Computed values

DFT-PBEsol predicts that ordered In$_{0.5}$Al$_{0.5}$P$_{0.5}$As$_{0.5}$ in Pmm2, no. 25 ([001] axis strained uniaxially by -0.5%) (remark: without LO-TO splitting) has a highest phonon wavenumber at q = 0 (without LO–TO splitting) of 400 cm-1. EAM (force field) predicts that hexagonal close-packed Ag (biaxial ε$_{∥}$ = -1%, (0001) plane) (remark: without LO-TO splitting) has a highest phonon wavenumber at q = 0 (without LO–TO splitting) of 166 cm-1. SevenNet-l3i5 (machine-learned potential) gives ZnPr$_{3}$C in Pm$\bar{3}$m, no. 221 (remark: without LO-TO splitting) a highest phonon wavenumber at q = 0 (without LO–TO splitting) of 232 cm-1. PET-OMAD-S (machine-learned potential) gives a nanosheet of ZrSSe (remark: without LO-TO splitting) a highest phonon wavenumber at q = 0 (without LO–TO splitting) of 323 cm-1. r2SCAN+D4 gives wurtzite AlN in P6$_{3}$mc, no. 186 (biaxial ε$_{∥}$ = +1%, (0001) plane) (remark: without LO-TO splitting) a highest phonon wavenumber at q = 0 (without LO–TO splitting) of 738 cm-1. In the lab, AlN (F-43m) shows a highest zone-centre phonon of 646 cm⁻¹ (film, infrared spectroscopic ellipsometry). PBEsol+D3(BJ)-ATM gives GeSiC2 in P-6m2 (-1% uniaxial strain along [0001]) (remark: without LO-TO splitting) a highest phonon wavenumber at q = 0 (without LO–TO splitting) of 938 cm-1. SevenNet-l3i5 (machine-learned potential) gives a nanosheet of WSe$_{2}$ (in-plane ε$_{xx}$ = ε$_{yy}$ = -0.5%) (remark: without LO-TO splitting) a highest phonon wavenumber at q = 0 (without LO–TO splitting) of 294 cm-1. SevenNet-l3i5 (machine-learned potential) gives WTi in Pm$\bar{3}$m, no. 221 (remark: without LO-TO splitting) a highest phonon wavenumber at q = 0 (without LO–TO splitting) of 214 cm-1. DFT-PBE predicts that InLiOTe in Pmm2, no. 25 (biaxial ε$_{∥}$ = -2.25%, (001) plane) (remark: without LO-TO splitting) has a highest phonon wavenumber at q = 0 (without LO–TO splitting) of 403 cm-1. SevenNet-l3i5 (machine-learned potential) predicts that ZnCoOTe in R3m, no. 160 (remark: without LO-TO splitting) has a highest phonon wavenumber at q = 0 (without LO–TO splitting) of 333 cm-1. DFT-PBE gives Cu3Au-type Cu$_{3}$Pt (remark: without LO-TO splitting) a highest phonon wavenumber at q = 0 (without LO–TO splitting) of 223 cm-1. DFT-PBEsol gives InF$_{3}$ in R$\bar{3}$c, no. 167 (remark: without LO-TO splitting) a highest phonon wavenumber at q = 0 (without LO–TO splitting) of 582 cm-1. DFT-PBE gives Cs$_{2}$HF in R$\bar{3}$m, no. 166 ([0001] axis strained uniaxially by +1.2%) (remark: without LO-TO splitting) a highest phonon wavenumber at q = 0 (without LO–TO splitting) of 590 cm-1. r2SCAN+D4 gives Sb$_{2}$O$_{3}$ in P$\bar{3}$m1, no. 164 (remark: without LO-TO splitting) a highest phonon wavenumber at q = 0 (without LO–TO splitting) of 466 cm-1. Measurements on Sb2O3 (Pccn) find a highest zone-centre phonon of 683 cm⁻¹ (by Raman scattering). PBEsol+D3 predicts that LaTeCl in P4/nmm, no. 129 (remark: without LO-TO splitting) has a highest phonon wavenumber at q = 0 (without LO–TO splitting) of 243 cm-1. vdW-DF-C09 predicts that L10 PdPt in P4/mmm, no. 123 (biaxial ε$_{∥}$ = -0.5%, (001) plane) (remark: without LO-TO splitting) has a highest phonon wavenumber at q = 0 (without LO–TO splitting) of 214 cm-1. WC gives HgCd$_{2}$Te$_{3}$ in I$\bar{4}$m2, no. 119 (biaxial ε$_{∥}$ = -2.4%, (001) plane) (remark: without LO-TO splitting) a highest phonon wavenumber at q = 0 (without LO–TO splitting) of 167 cm-1. PET-OMat-S (machine-learned potential) predicts that a nanosheet of CdC$_{12}$ (remark: without LO-TO splitting) has a highest phonon wavenumber at q = 0 (without LO–TO splitting) of 1553 cm-1. SevenNet-l3i5 (machine-learned potential) predicts that antiperovskite Ca3SnO in Pm-3m (+2.25% shear strain between [001] and [110]) (remark: without LO-TO splitting) has a highest phonon wavenumber at q = 0 (without LO–TO splitting) of 283 cm-1. DFT-PBEsol gives ordered PbZr$_{0.5}$Ti$_{0.5}$O$_{3}$ in P4/mmm, no. 123 (remark: without LO-TO splitting) a highest phonon wavenumber at q = 0 (without LO–TO splitting) of 792 cm-1. PET-MAD-S 1.6 (machine-learned potential) predicts that ordered Mo$_{0.5}$W$_{0.5}$Se$_{3}$ in P4mm, no. 99 (remark: without LO-TO splitting) has a highest phonon wavenumber at q = 0 (without LO–TO splitting) of 353 cm-1. PET-OMat-S (machine-learned potential) gives CrAgS$_{2}$ in R3m, no. 160 (remark: without LO-TO splitting) a highest phonon wavenumber at q = 0 (without LO–TO splitting) of 365 cm-1. DFT-PBEsol predicts that GeCO$_{4}$ in P2, no. 3 (remark: without LO-TO splitting) has a highest phonon wavenumber at q = 0 (without LO–TO splitting) of 1161 cm-1. MACE-MPA-0 (machine-learned potential) predicts that GaInNSb in P222$_{1}$, no. 17 (remark: doubtful: it relaxed to a cell whose proportions differ from the given one's by over 8%; without LO-TO splitting) has a highest phonon wavenumber at q = 0 (without LO–TO splitting) of 404 cm-1.